First-principles data

Q: What does BLYP+U give for Ce2ZrO6 (P-3m1, trigonal) (remark: doubtful)?
A: The directionally averaged hole effective mass (harmonic mean) is 2.504 m₀.

Task: estimate the PBEsol result for Ga2PAs (P3m1, trigonal).
Answer: a-axis lattice constant 3.909 Å, unit cell dimension c 6.448 Å, mass density 4.775 g cm⁻³, mean NN distance 2.382 Å, shortest Ga nearest-neighbour distance 2.365 Å and maximum distance from Ga to its first-shell neighbors 2.454 Å

Task: estimate the PBEsol result for Pb2SSe (P4/mmm, tetragonal) (remark: doubtful: the gap is so narrow that the bands may be crossed or inverted).
Answer: calculated VBM–CBM gap 0.07 eV
In the lab, PbS0.5Se0.5 (alloy, Fm-3m) shows a band gap of 0.33 eV (300 K).

Q: What does optB88-vdW give for LaCN2Cl (P21/m, monoclinic) (biaxially strained by +3% in the (001) plane)?
A: The directionally averaged hole effective mass (harmonic mean) is 3.040 m₀.

Q: What does revPBE+D3 give for SnGeSi4O12 (C2, monoclinic) (biaxially strained by +1% in the (001) plane)?
A: The electron band mass is 0.70 m₀.

Task: estimate the PBE+U result for Ca2NiMoO6 (Fm-3m).
Answer: maximum spin magnetic moment on a single atom 1.780 μB

Q: What does PBE+D3(BJ) give for NbMoSe3Te (P3m1, trigonal)?
A: The total density of states (TDOS) at EF is 0.889 states/eV per atom.

Task: estimate the PET-OMat-S (machine-learned potential) result for Au3SnSb (P2/m, monoclinic).
Answer: volume 24.1 A^3/atom

Task: estimate the PBE result for AuSe2 (Pnnm, orthorhombic) (constrained to the CuSe2 lattice).
Answer: N(E) within ~0.2 eV of EF 0.418 states/eV per atom, ħω_p (directional average) 5.071 eV and product of resistivity and electron mean free path, averaged over directions 13.48 10⁻¹⁶ Ω m²

Q: What does PBE give for GeTiO4 (Cmmm, orthorhombic) (remark: doubtful)?
A: The total (electronic + ionic) dielectric constant is 149.0.

Q: What does WC give for Rb2FBr (P4/mbm, tetragonal)?
A: The volume is 29.5 A^3/atom.

Q: What does LDA give for AsGaSe2Te (R3m, rhombohedral)?
A: The N(E) within ~0.2 eV of EF is 0.122 states/eV per atom.

Q: What does B3LYP give for marcasite-type FeSe2 (Pnnm) (-1% biaxial strain in the (010) plane)?
A: The calculated minimum direct band gap is 2.509 eV.

Q: What does LDA give for KNa2PS4 (I-42m, tetragonal)?
A: The enthalpy of formation is -1.09 eV per atom.

Q: What does HSE06@PBE give for InPS4 (I-4, tetragonal) (biaxially strained by -0.75% in the (100) plane)?
A: The calculated VBM–CBM gap is 3.40 eV.
In the lab, unstrained InPS4 (I-4) shows a band gap of 3.44 eV.

Task: estimate the MACE-MPA-0 (machine-learned potential) result for MnFePd3Ni3 (Amm2).
Answer: compression modulus 166 GPa